First-principles data

Calculations on Ti₃Te (Pm-3m) with r²SCAN yield a largest atomic moment of 0.63 μB, a magnetisation of 0.00 T, a size of the spin polarisation at Fermi level of 0.0 % and a lead of parallel spins over the best other order of -13.9 meV per magnetic atom.
Calculations on Cr₃Al₂Si₄ (C2) with r²SCAN yield a net moment of 0.22 μB/atom.
With vdW-DF-cx, we obtain for ZrBrCl (P-3m1) a density of 5.00 g/cm³ and an energy above competing phases of 9 meV/atom.
With G0W0@r2SCAN (with r2SCAN's spin-orbit coupling added), we obtain for RaTe2O5 (P212121) a calculated least direct gap by G0W0 with spin-orbit coupling of 5.19 eV and a calculated excess of the least direct gap over the band gap by G0W0 with spin-orbit coupling of 0.05 eV.
Calculations on BaSi₂B₂O₈ (P-3c1) (temperature: 300) with Boltzmann equation in r2SCAN yield a mean lattice thermal conductivity at 300 K by the Boltzmann equation in r2SCAN of 4.76 W/(m K), a lattice thermal conductivity in its worst direction at 300 K by the Boltzmann equation in r2SCAN of 1.28 W/(m K), a ratio of the best direction's lattice thermal conductivity to the worst's at 300 K by the Boltzmann equation in r2SCAN of 5.09, a mean width of the phonons, as a share of their frequency, at 300 K by the Boltzmann equation in r2SCAN of 2.3 % and a share of the lattice thermal conductivity that is tunnelling between modes at 300 K by the Boltzmann equation in r2SCAN of 10 %.
With r²SCAN, we obtain for BiRuTe (P2₁/c) an electronic permittivity of 25.35, a lowest optical vibration of 66 cm⁻¹, a highest vibration at Γ, with the longitudinal shift of 259 cm⁻¹, a largest principal refractive index of 5.26 and a mean Born charge of Ru of -6.54 e.
Calculations on AuSb3 (Im-3m) with r2SCAN+rVV10 yield a net moment of 0.00 μB/atom.
With GGA-PBEsol, we obtain for ZrSiTe (P4/nmm) a volume of 20.8 Å³/atom. Experimentally, ZrSiTe (P4/nmm) has a volume of 21.66 Å³/atom (295 K, diffraction).